the learned potential PET-MAD, at its own relaxed structure and not DFT's run on AuO (space group P21/c, monoclinic) finished: volume after relaxation with a machine learning potential = 14.79 A^3/atom, formation energy from a machine learning potential at its own optimized geometries = -0.095 eV atom⁻¹, machine-learned force field energy above the hull of competing phases at MLFF-optimised geometries = 28 meV/atom
the learned potential PET-MAD, at its own relaxed structure and not DFT's run on Ga (space group Immm, orthorhombic) finished: volume after relaxation with a machine learning potential = 19.97 A^3/atom, formation energy from a machine learning potential at its own optimized geometries = 0.015 eV atom⁻¹, machine-learned force field energy above the hull of competing phases at MLFF-optimised geometries = 15 meV/atom; vs experiment: Ga (Cmcm): volume = 18.63 Å³/atom (220 K, diffraction)
the learned potential PET-MAD, at its own relaxed structure and not DFT's run on CuAg2P (space group P-1, triclinic) finished: volume after relaxation with a machine learning potential = 16.32 A^3/atom, formation energy from a machine learning potential at its own optimized geometries = -0.008 eV atom⁻¹, machine-learned force field energy above the hull of competing phases at MLFF-optimised geometries = 57 meV/atom
the learned potential PET-MAD, at its own relaxed structure and not DFT's run on YInO3 (space group R3m, rhombohedral) finished: volume after relaxation with a machine learning potential = 14.18 A^3/atom, formation energy from a machine learning potential at its own optimized geometries = -2.829 eV atom⁻¹, machine-learned force field energy above the hull of competing phases at MLFF-optimised geometries = 46 meV/atom; vs experiment: YInO3 (P63cm): volume = 13.86 Å³/atom (diffraction)
the learned potential PET-MAD, at its own relaxed structure and not DFT's run on Y2Zn2O5 (space group I-42d, tetragonal) finished: volume after relaxation with a machine learning potential = 12.01 A^3/atom, formation energy from a machine learning potential at its own optimized geometries = -2.788 eV atom⁻¹, machine-learned force field energy above the hull of competing phases at MLFF-optimised geometries = 114 meV/atom
the learned potential PET-MAD, at its own relaxed structure and not DFT's run on CuNbO3 (space group P-1, triclinic) finished: volume after relaxation with a machine learning potential = 13.55 A^3/atom, formation energy from a machine learning potential at its own optimized geometries = -2.147 eV atom⁻¹, machine-learned force field energy above the hull of competing phases at MLFF-optimised geometries = 18 meV/atom; vs experiment: CuNbO3 (C2/m): volume = 13.54 Å³/atom (diffraction)
the learned potential PET-MAD, at its own relaxed structure and not DFT's run on GaHfTaN4 (space group P4122, tetragonal) finished: volume after relaxation with a machine learning potential = 11.95 A^3/atom, formation energy from a machine learning potential at its own optimized geometries = -1.218 eV atom⁻¹, machine-learned force field energy above the hull of competing phases at MLFF-optimised geometries = 83 meV/atom
the learned potential PET-MAD, at its own relaxed structure and not DFT's run on CsRuClO3 (space group Pmc21) finished: volume after relaxation with a machine learning potential = 20.28 A^3/atom, formation energy from a machine learning potential at its own optimized geometries = -1.154 eV atom⁻¹, machine-learned force field energy above the hull of competing phases at MLFF-optimised geometries = 196 meV/atom